Computed values

Q: What does PBE give for ZnMnNa2Sb2 (P-4m2, no. 115) (+3% (001) biaxial strain)?
A: The magnetization M is 0.00 μ_B/atom.

Task: estimate the PBEsol result for Si11C (Cm, no. 8) (sheared by +4.5% between the [010] and [001] axes).
Answer: electronic density of states near the Fermi level (within about 0.4 eV) 0.098 states/eV per atom, energy difference ΔE with respect to the unstrained lattice 6.697 meV per atom and τ 2.599 GPa

Task: estimate the PBE result for CuNiSe2S2 (P2/m, no. 10) (sheared by +6.75% between the [010] and [100] axes).
Answer: calculated E_gap 0.00 eV

Q: What does PBE give for PrMn9Bi5 (P63/mmc)?
A: The volume is 22.5 Å³ per atom.

Q: What does PBEsol give for RhMo (R-3m, no. 166)?
A: The enthalpy of formation is -0.04 eV atom⁻¹.

Task: estimate the AM05 result for PbZrBa2O6 (P4/mmm, no. 123) (remark: doubtful: the gap is so narrow that the bands may be inverted).
Answer: hole conductivity effective mass (directional harmonic mean) 1.341 m0

Q: What does PBEsol give for Y2Mn2O7 (Fd-3m) (-1.5% biaxial strain in the (001) plane)?
A: The ρ_calc is 5.651 g cm⁻³, the average nearest-neighbour interatomic distance is 1.955 Å, the shortest Y–neighbor distance in the first coordination shell is 2.121 Å, the d_max from Y to its first coordination shell is 2.121 Å and the εzz (z normal to the (001) plane) is 1.193 %.

Q: What does HSE06 give for rutile-type ferrous fluoride (sheared by +1.12% between the [110] and [001] axes)?
A: The magnetization M is 0.00 μ_B/atom.
When FeF2 (amorphous) is measured, the saturation moment per atom is 1.3 μB (film, approximate; saturated at high field, below 21 K, magnetization).

Q: What does r2SCAN+D3(BJ) give for ordered GaSe0.75S0.25 (P3m1, no. 156) (sheared by +3.6% between the [11-20] and [0001] axes)?
A: The hole conductivity effective mass (directional harmonic mean) is 0.365 m0, the energy difference ΔE with respect to the unstrained lattice is 0.874 meV per atom and the τ is 0.332 GPa.

Task: estimate the rev-vdW-DF2 result for GeSe (P63/mmc).
Answer: bulk modulus B 56 GPa
In the lab, GeSe (Pnma) shows a bulk modulus of 37.9 GPa.

Q: What does PBEsol give for MgNa2Se2 (Ibam, no. 72)?
A: The minimum optical phonon frequency ω_min at the Γ point (imaginary modes negative) is 31.21 cm⁻¹, the mean electronic dielectric constant ε∞ is 4.424 and the long-wavelength refractive index n∞ averaged over polarisation directions is 2.103.

Task: estimate the LDA+U result for Rb3CrH6 (I4/mmm).
Answer: volume 15.8 Å³ per atom

Q: What does vdW-DF-cx give for Ni3PtGe4 (Pm, no. 6) (+3% (001) biaxial strain)?
A: The total density of states (TDOS) at EF is 0.307 states/eV per atom.

Q: What does HSE06@PBE give for SnSiO4 (P21)?
A: The calculated Eg (direct) is 4.381 eV.

Q: What does PBEsol give for Co3Ru3MoTi (P4mm, no. 99) (6 GPa)?
A: The calculated E_gap is 0.00 eV.

Q: What does LDA give for CoMn (Pm-3m, no. 221) ((111) biaxial strain, ε∥ = +3%, ε⊥ = 0)?
A: The electronic density of states near the Fermi level (within about 0.2 eV) is 1.025 states/eV per atom, the mean Fermi velocity ⟨vF⟩ is 2.687 10⁵ m/s, the spin polarization near EF is 80.05 %, the highest spin moment of any atom is 2.628 Bohr magnetons, the energy difference ΔE with respect to the unstrained lattice is 33.05 meV per atom and the average in-plane stress (tensile positive) is 15.23 GPa.

Q: What does PET-OMAD-S (machine-learned potential) give for AlInSc4N6 (Cm, no. 8)?
A: The minimum optical phonon frequency ω_min at the Γ point (imaginary modes negative) is 138.6 cm⁻¹.

Q: What does RPBE give for iron monoaluminide (Pm-3m, no. 221) (-2% uniaxial strain parallel to [001])?
A: The magnetization M is 0.37 μ_B/atom.

Q: What does SevenNet-0 (machine-learned potential) give for HfMg14Li (Amm2, no. 38)?
A: The volume is 22.4 Å³ per atom.

Q: What does PBEsol give for AlIn2Sc3N6 (C2/m, no. 12) (-0.8% (001) biaxial strain)?
A: The average electron effective mass is 0.50 m0.

Q: What does B3PW91 give for SiGe7 (P-43m) (-1% biaxial strain in the (001) plane) (remark: doubtful: the step to a band edge, which was taken from another method's bands, may not hold here)?
A: The calculated Eg (direct) is 1.116 eV.

Q: What does PBEsol give for H2ZnSO5 (P-1, no. 2) (-2.4% (100) biaxial strain)?
A: The volume is 9.4 Å³ per atom.
Experiment gives unstrained H2ZnSO5 (C2/c) a volume of 9.83 Å³/atom (diffraction).

Task: estimate the optB88-vdW result for CdI2-type germanium diselenide (with the lattice vectors of SnSe2).
Answer: minimum optical phonon frequency ω_min at the Γ point (imaginary modes negative) 86.23 cm⁻¹

Q: What does PBEsol give for 6H-SiC (P63mc) (+3% biaxial strain in the (0001) plane)?
A: The volume is 10.9 Å³ per atom.
Experimentally, unstrained SiC (6-layer polytype, P63mc) has a volume of 10.36 Å³/atom (diffraction).

Q: What does RPBE+D3 give for LiCl (P63/mmc) (remark: doubtful)?
A: The hole conductivity effective mass (directional harmonic mean) is 1.899 m0.

Task: estimate the rev-vdW-DF2 result for Zn2MgO3 (P3m1, no. 156) (16 GPa) (remark: doubtful).
Answer: hole conductivity effective mass (directional harmonic mean) 0.676 m0

Q: What does r²SCAN give for TaBaS3 (P6_3/mmc, no. 194)?
A: The volume is 23.7 Å³ per atom.
When it is measured, the volume is 23.31 Å³/atom (diffraction).

Q: What does PBE give for ordered Hf0.25Zr0.75Se2 (P1, no. 1)?
A: The calculated E_gap is 0.39 eV.

Q: What does HSE06 give for Zr2HfSiO8 (Amm2, no. 38) (with the lattice vectors of HfZr2GeO8)?
A: The calculated E_gap is 4.96 eV.

Q: What does PBEsol give for yttrium indium oxide (R32, no. 155)?
A: The ε(0) is 14.6.
When YInO3 (hexagonal, P63cm) is measured, the static permittivity is 10 (298 K, impedance analysis).

Task: estimate the PBE result for Na2BiSbO6 (R3) (+1% biaxial strain in the (0001) plane, other dimensions held).
Answer: average electron effective mass 0.42 m0

Q: What does PBE+D3(BJ) give for AlB3N4 (Imm2) (at 3 GPa) (remark: doubtful)?
A: The hole conductivity effective mass (directional harmonic mean) is 1.111 m0.